{"compound": "B4P3Sb", "space_group": "P3m1, #156", "system": "+0.5% [1-100] uniaxial strain", "method": "r²SCAN", "unit-cell edge length a [Å]": 3.333, "cell parameter along the c axis [Å]": 11.05, "ρ [g/cm3]": 4.038, "⟨dNN⟩ [Å]": 1.997, "shortest Sb–X distance (X in the first shell) [Å]": 2.131, "longest Sb bond length in the first coordination shell [Å]": 2.289}
{"compound": "ordered HgSe0.75Te0.25", "space_group": "R3m, #160", "system": "-2.4% (11-20) biaxial strain", "method": "r²SCAN", "unit-cell edge length a [Å]": 4.392, "cell parameter along the c axis [Å]": 42.48, "ρ [g/cm3]": 8.001, "⟨dNN⟩ [Å]": 2.674, "shortest Te–X distance (X in the first shell) [Å]": 2.773, "longest Te bond length in the first coordination shell [Å]": 2.814}
{"compound": "Al3GaBAs5", "space_group": "R3m, #160", "system": "-0.75% (0001) biaxial strain", "method": "HSE06", "unit-cell edge length a [Å]": 3.868, "cell parameter along the c axis [Å]": 48.33, "ρ [g/cm3]": 4.264, "⟨dNN⟩ [Å]": 2.332, "shortest As–X distance (X in the first shell) [Å]": 2.074, "longest As bond length in the first coordination shell [Å]": 2.469}
{"compound": "CdRb2F4", "space_group": "I4/mmm, #139", "method": "HSE06", "unit-cell edge length a [Å]": 4.447, "cell parameter along the c axis [Å]": 14.00, "ρ [g/cm3]": 4.312, "⟨dNN⟩ [Å]": 2.369, "measured": "a = 4.414, c = 13.98 Å (K2NiF4 type)"}
{"compound": "Cu2HgGeS2Te2", "space_group": "Fmm2", "system": "+1.6% biaxial strain in the (010) plane", "method": "r²SCAN", "unit-cell edge length a [Å]": 8.417, "lattice parameter b [Å]": 8.249, "cell parameter along the c axis [Å]": 11.38, "ρ [g/cm3]": 6.048, "⟨dNN⟩ [Å]": 2.441, "shortest Cu–X distance (X in the first shell) [Å]": 2.331}
{"compound": "ThCaRb2O4", "space_group": "P2/m, #10", "system": "+1.2% (010) biaxial strain", "method": "r²SCAN", "unit-cell edge length a [Å]": 6.248, "lattice parameter b [Å]": 3.640, "cell parameter along the c axis [Å]": 6.928, "ρ [g/cm3]": 5.606, "⟨dNN⟩ [Å]": 2.499, "shortest Th–X distance (X in the first shell) [Å]": 2.290}
{"compound": "Al3Ga2O8", "space_group": "C2/m, #12", "system": "-2% (010) biaxial strain", "method": "r²SCAN", "unit-cell edge length a [Å]": 9.534, "lattice parameter b [Å]": 5.787, "cell parameter along the c axis [Å]": 4.798, "ρ [g/cm3]": 4.705, "⟨dNN⟩ [Å]": 1.843, "shortest Al–X distance (X in the first shell) [Å]": 1.856}
{"compound": "Heusler alloy Ru2TiGe", "method": "r²SCAN", "unit-cell edge length a [Å]": 6.046, "ρ [g/cm3]": 9.699, "⟨dNN⟩ [Å]": 2.618, "measured": "a = 6.034 Å (polycrystal, 300 K, powder X-ray diffraction)"}